Simulation summary

Zr3Te2Se [R32]; vdW-DF3-opt2 (remark: without LO-TO splitting); top optical phonon: 232 cm-1
ScZrNi2 [Amm2]; GGA-PBEsol (remark: without LO-TO splitting); top optical phonon: 234 cm-1
AlPbO3 [P-31m]; GGA-PBEsol (remark: without LO-TO splitting); top optical phonon: 663 cm-1
Ba3SrTa2O9 [P-3m1], +2.4% biaxial strain in the (10-10) plane; GGA-PBEsol (remark: without LO-TO splitting); top optical phonon: 810 cm-1
copper metasilicate [Pmma]; rVV10 (remark: not the ground state; without LO-TO splitting); top optical phonon: 1020 cm-1
RbScO2 [P4/nmm], at 3 GPa; GGA-PBEsol (remark: without LO-TO splitting); top optical phonon: 782 cm-1
ZrCuGa5 [P4/mmm]; GGA-PBEsol (remark: without LO-TO splitting); top optical phonon: 239 cm-1
Sn2PtS4Se2 [C2/m], +1% biaxial strain in the (100) plane; r2SCAN+D3(BJ) (remark: without LO-TO splitting); top optical phonon: 326 cm-1
HfTiWC2 [R3m]; GGA-PBEsol (remark: without LO-TO splitting); top optical phonon: 668 cm-1
ScZrRuPt [F-43m]; DFT-LDA (remark: without LO-TO splitting); top optical phonon: 249 cm-1
Pd2Se2IBr3 [Pm]; rev-vdW-DF2 (remark: without LO-TO splitting); top optical phonon: 240 cm-1
L12 titanium trialuminide [Pm-3m], +1% biaxial strain in the (001) plane, other dimensions held; HSE (remark: without LO-TO splitting); top optical phonon: 344 cm-1
lead dichloride [P2_1/m], +0.5% biaxial strain in the (100) plane; GGA-PBEsol (remark: without LO-TO splitting); top optical phonon: 190 cm-1
Cd2Al2O5 [Ima2], on the lattice of Ca2Al2O5; r2SCAN+D3(BJ) (remark: without LO-TO splitting); top optical phonon: 795 cm-1
In3AlAs4 [P-4m2]; GGA-PBEsol (remark: without LO-TO splitting); top optical phonon: 339 cm-1
Sc2CAs [P63/mmc]; GGA-PBEsol (remark: without LO-TO splitting); top optical phonon: 563 cm-1
Be4Se3O [P-43m]; N12 (remark: without LO-TO splitting); top optical phonon: 669 cm-1
Ba2ZrGeO6 [P4/mmm]; rigid-ion Morse (force field) (remark: without LO-TO splitting); top optical phonon: 897 cm-1
AlIn3Sn2S2 [C2]; MACE-MPA-0 (machine-learned potential) (remark: without LO-TO splitting); top optical phonon: 288 cm-1
ScGaTe3 [Cmc2_1]; rVV10 (remark: without LO-TO splitting); top optical phonon: 230 cm-1
LaNiRuGe2 [I-4m2]; GGA-PBEsol (remark: without LO-TO splitting); top optical phonon: 281 cm-1
digallium pentatelluride [I4/m]; MACE-MPA-0 (machine-learned potential) (remark: without LO-TO splitting); top optical phonon: 205 cm-1
Cd2HgS2Te [I-4m2]; r²SCAN (remark: without LO-TO splitting); top optical phonon: 259 cm-1
TlSe-type InGaSe2; DFT-LDA (remark: without LO-TO splitting); top optical phonon: 276 cm-1
BaCo2F6 [P-31m], +1.6% uniaxial strain along [11-20]; MACE-MPA-0 (machine-learned potential) (remark: without LO-TO splitting); top optical phonon: 406 cm-1
YRu2GeSi [I4mm]; r²SCAN (remark: without LO-TO splitting); top optical phonon: 398 cm-1
Cd3HgTl4Cl4 [I-42m], +1.2% biaxial strain in the (001) plane; r²SCAN (remark: without LO-TO splitting); top optical phonon: 111 cm-1
Cs3ClBr2 [P-3m1]; MACE-MPA-0 (machine-learned potential) (remark: without LO-TO splitting); top optical phonon: 121 cm-1
TiPtCu2 [P4/mmm], on the lattice of HfPtCu2; r²SCAN (remark: without LO-TO splitting); top optical phonon: 213 cm-1
InAl3N4 [P3m1], +3% uniaxial strain along [0001]; r²SCAN (remark: without LO-TO splitting); top optical phonon: 807 cm-1
indium(III) nitride, +1.5% shear strain between [1-100] and [0001]; GFN1-xTB (tight binding) (remark: without LO-TO splitting); top optical phonon: 432 cm-1; vs measured: InN (F-43m): highest zone-centre phonon 457 cm⁻¹ (film, Raman scattering)
YScCu2Te4 [P2/m]; PET-OMat-S (machine-learned potential) (remark: without LO-TO splitting); top optical phonon: 210 cm-1